Simulation summary

Q: What does DFT-PBEsol give for ScYAl2N4 [P-42m]?
A: The m_h* (harmonic average over directions) is 2.458 m₀, the G_H is 46.63 GPa, the E_VRH is 127.3 GPa, the c11 is 194.4 GPa and the c12 is 139.0 GPa.

Q: What does DFT (LDA) give for Zn3InScO6 [R3m]?
A: The m_h* (harmonic average over directions) is 1.531 m₀.

Q: What does DFT-PBEsol give for cubic potassium hexafluorocobaltate(III) [Fm3̄m]?
A: The volume is 17 Å^3/atom.

Q: What does DFT-PBE give for rhombohedral Mg₂ZrGeO₆ [R3] (remark: doubtful)?
A: The m_h* (harmonic average over directions) is 1.732 m₀.

Task: estimate the DFT-HSE06 result for trigonal ZrPCl [P3m1].
Answer: theoretical band gap 2.4 eV

Q: What does DFT-r2SCAN give for orthorhombic Zr₂CN [Pnnm]?
A: The D(E) averaged from about 0.4 eV below to about 0.4 eV above E_F is 0.303 states/eV per atom and the total-energy difference E − E(ordered Pm) is 3.044 meV/atom.

Task: estimate the DFT-PBEsol result for rhombohedral indium gallium copper oxide InGaCuO₄ [R3m] (-0.75% [112̄0] uniaxial strain).
Answer: D(E) averaged from about 0.2 eV below to about 0.2 eV above E_F 0.342 states/eV per atom, spin polarization around the Fermi energy -83.22 % and maximum local spin moment 0.593 Bohr magnetons

Task: estimate the DFT-PBE result for orthorhombic Hf-Cr-Ga compound Hf₃Cr₂Ga₆ [Pmmn].
Answer: maximum local spin moment 0.000 Bohr magnetons

Experimentally, unstrained SrIn2P2 (P63/mmc) has a volume of 25.86 Å³/atom (90 K, diffraction).
Task: estimate the MACE-MPA-0 (machine-learned potential) result for hexagonal strontium indium phosphide SrIn₂P₂ [P6₃/mmc] (+3% [0001] uniaxial strain).
Answer: volume 27 Å^3/atom

Q: What does DFT-PBE give for rhombohedral lead hafnium titanium oxide Pb₂HfTiO₆ [R3m]?
A: The volume is 14 Å^3/atom.

Q: What does PBEsol+U give for cubic ordered Ge₀.₅Si₀.₅O₂ [F4̄3m]?
A: The electron effective mass m* is 0.48 m₀.

Q: What does SevenNet-l3i5 (machine-learned potential) give for AlNbO4 [I-4m2]?
A: The lowest ω_opt(Γ) (< 0 if imaginary) is 134.2 1/cm.

Q: What does GFN1-xTB (tight binding) give for trigonal indium aluminum gallium nitride In₂AlGaN₄ [P3m1] (uniaxial strain ∥ [112̄0]: +1.6%, transverse dimensions constant)?
A: The E(ε) − E(0) is 1.380 meV/atom and the stress along the uniaxial loading direction (positive for tension) is 2.076 GPa.

Q: What does DFT-PBEsol give for tetragonal CdZrO₂Se [P4/mmm]?
A: The ΔH_f is -1.8 eV per atom.

Q: What does GW (G0W0@PBE) give for chalcopyrite BeGeP₂?
A: The theoretical band gap is 1.5 eV.

Task: estimate the PET-MAD-S 1.6 (machine-learned potential) result for orthorhombic tungsten aluminum nitride WAl₃N₂ [Imm2] (remark: doubtful: it relaxed to a cell whose proportions differ from the given one's by over 8%).
Answer: lowest ω_opt(Γ) (< 0 if imaginary) 186.3 1/cm

In experiments on SrHfO3 (Pnma), the band gap is 6.1 eV (film, spectroscopic ellipsometry).
Q: What does DFT-PBEsol give for tetragonal perovskite strontium hafnate?
A: The theoretical lowest direct band-gap energy E_dir is 4.144 eV.

Task: estimate the r²SCAN+rVV10 result for monoclinic Ge₂OF₂ [C2/m] ((001) biaxial strain, ε_∥ = -1.5%, ε_⊥ = 0).
Answer: shortest Ge–neighbor distance in the first coordination shell 1.890 Å

Task: estimate the PW91 result for hexagonal tantalum niobium nitride Ta₂NbN₃ [P6̄2m].
Answer: D(E) averaged from about 0.2 eV below to about 0.2 eV above E_F 0.125 states/eV per atom

Q: What does PET-MAD-S 1.6 (machine-learned potential) give for trigonal Ag-Cu-Au compound AgCu₂Au [P3m1] (-2.4% (101̄0) biaxial strain)?
A: The volume is 15 Å^3/atom.

Task: estimate the DFT-r2SCAN result for MnZnO3 [R32] (-1.5% biaxial strain in the (0001) plane).
Answer: maximum local spin moment 2.410 Bohr magnetons

Task: estimate the revPBE result for LiNbCl3 [P63/mmc].
Answer: theoretical band gap 0.0 eV

Task: estimate the DFT (LDA) result for tetragonal PbZrO₂Se [P4mm] (-2% (100) biaxial strain).
Answer: volume 18 Å^3/atom

Q: What does DFT-PBEsol give for monoclinic indium gallium aluminum selenide InGa₂AlSe₆ [Cm]?
A: The volume is 23 Å^3/atom.